Crystal  Space group  System  Theory  Remark  Result  lab value
monoclinic Pd2Pt2GeSi3  Pm  on the lattice of Ni2Pt2GeSi3  GGA-PBE  -  mean nearest-neighbour distance 2.411 angstrom; average Pd-site bond length (10 nearest neighbors) 2.626 angstrom  -
orthorhombic Pb2ZrTiO6  Pmm2  started as Pmm2  r2SCAN+rVV10  doubtful  electron band mass 1.09 m₀  -
monoclinic ZnI2O6  P2_1  -1.5% biaxial strain in the (001) plane  GGA-PBEsol  -  energy relative to the unstrained structure 1.621 meV atom⁻¹; ⟨σ∥⟩ (tension positive) -1.016 GPa  -
VTaCN  P3m1  -  RPBE  -  computed band gap Eg 0.00 eV  -
rhombohedral TiNb4C2N3  R-3m  at 5 GPa  vdW-DF-cx  -  near-Fermi-level density of states (DOS, window half-width ≈ 0.2 eV) 0.382 states/eV per atom  -
wurtzite CdS  P63mc  -  GGA-PBE  -  lowest optical-branch frequency at the BZ center (negative for an imaginary mode) 41.13 cm-1  -
Ba2ZrTiO6  Fm-3m  +3% biaxial strain in the (001) plane  GGA-PBE  -  mass density 5.802 g cm⁻³; mean nearest-neighbour distance 2.212 angstrom; smallest first-neighbour distance of oxygen 1.954 angstrom; longest O bond length in the first coordination shell 2.170 angstrom; out-of-plane strain normal to (001) -1.732 %  -
Zn3S2Se  P3m1  +4.5% biaxial strain in the (0001) plane  r²SCAN  -  electron band mass 0.16 m₀  -
WZ AlAs  -  -3% biaxial strain in the (0001) plane  SevenNet-0 (machine-learned potential)  -  atomic volume 22.6 Å3/atom  unstrained AlAs (F-43m): volume 22.67 Å³/atom (diffraction)
hexagonal WSi2  P6222  -1.2% biaxial strain in the (0001) plane  GGA-PBE  -  out-of-plane strain normal to (0001) 0.875 %  -
tetragonal CoNiF4  I4/mcm  -  PBE+U  -  lattice constant a 5.077 angstrom; c lattice constant 10.08 angstrom  -
orthorhombic NaGe3P3  Pmc2_1  -  GGA-PBE  -  atomic volume 23.5 Å3/atom  volume 22.51 Å³/atom (93 K, diffraction)
hexagonal NbMoSe4  P-6m2  -  rev-vdW-DF2  -  near-Fermi-level density of states (DOS, window half-width ≈ 0.2 eV) 0.475 states/eV per atom  -
L12 Mg3Sn  -  -  MS2  doubtful  mean Fermi speed 9.688 10⁵ m/s  -
half-Heusler TiCoSb  -  -1% biaxial strain in the (111) plane  GGA-PBEsol  -  lowest optical-branch frequency at the BZ center (negative for an imaginary mode) 241.4 cm-1; relative permittivity εr (electronic contribution, averaged over directions) 19.70; n∞ (orientational average) 4.439  -
tetragonal In2PAs  P-4m2  +1.6% biaxial strain in the (110) plane  GGA-PBEsol  -  energy relative to the unstrained structure 2.808 meV atom⁻¹; ⟨σ∥⟩ (tension positive) 1.163 GPa  -
tetragonal BaSrHf2O6  P4/mmm  -  GGA-PBEsol  -  computed band gap Eg 3.70 eV  -
cubic KNbO3  -  -  PBE0@PBE  -  computed band gap Eg 4.04 eV  -
monoclinic Zn4SiS6  Cc  -  GGA-PBEsol  -  electron band mass 0.23 m₀  -
hexagonal TaAl2  P6_222  -  GGA-PBEsol  -  mass density 7.894 g cm⁻³; mean nearest-neighbour distance 2.705 angstrom; lattice constant a 4.974 angstrom; c lattice constant 6.920 angstrom; average Al-site bond length (10 nearest neighbors) 2.813 angstrom  -
TaSnS3Se  -  2D sheet, +2% biaxial strain in its plane  GGA-PBEsol  doubtful  work function Φ 5.44 eV  -
MoTaS2Te2  -  2D sheet  GGA-PBEsol  doubtful  work function Φ 4.87 eV  -
CoTeO4  P21/c  -  PBE+U  -  atomic volume 11.6 Å3/atom  -
hexagonal NbPbS2  P6_3/mmc  -  r²SCAN  -  ΔHf -1.06 eV atom⁻¹  -
rhombohedral Ag3BO3  R32  -  LDA  doubtful: the average over energy may be far from the value at the Fermi level itself, and can even change the other way  near-Fermi-level density of states (DOS, window half-width ≈ 0.2 eV) 0.230 states/eV per atom  -
rhombohedral Mg4Zn3O7  R3m  at 8 GPa  rigid-ion Morse (force field)  -  atomic volume 8.9 Å3/atom  -
rhombohedral Ni4GeSi3  R3  -  SCAN  -  near-Fermi-level density of states (DOS, window half-width ≈ 0.2 eV) 0.316 states/eV per atom  -
orthorhombic NaCoMnO4  Pmmn  -  PBE+U  -  maximum site-projected spin moment 3.140 μ_B  -
rhombohedral CdZnSe2  R3m  +2% biaxial strain in the (0001) plane, other dimensions held  HSE06@PBE  -  computed min. direct gap 1.606 eV  unstrained CdZnSe2 (alloy, F-43m): band gap 2.1 eV (experimental value quoted from Adachi's 2009 compilation)
BaSe  P63/mmc  at 0.5 GPa, started as wurtzite  HSEsol  -  computed band gap Eg 3.03 eV  BaSe (Fm-3m) at ambient pressure: band gap 3.7 eV
WGeSi  Pmc21  -  PET-OMAD-S (machine-learned potential)  -  bulk modulus 195 GPa  -
Ni3Si  Pm-3m  -  r2SCAN+rVV10  -  elastic modulus C44 152.7 GPa; Poisson's ratio (Hill) 0.286; isotropic aggregate VP 7.009 km s⁻¹; transverse acoustic velocity vT in polycrystalline form 3.835 km s⁻¹; Debye temperature ΘD from the average sound velocity 584.3 K  -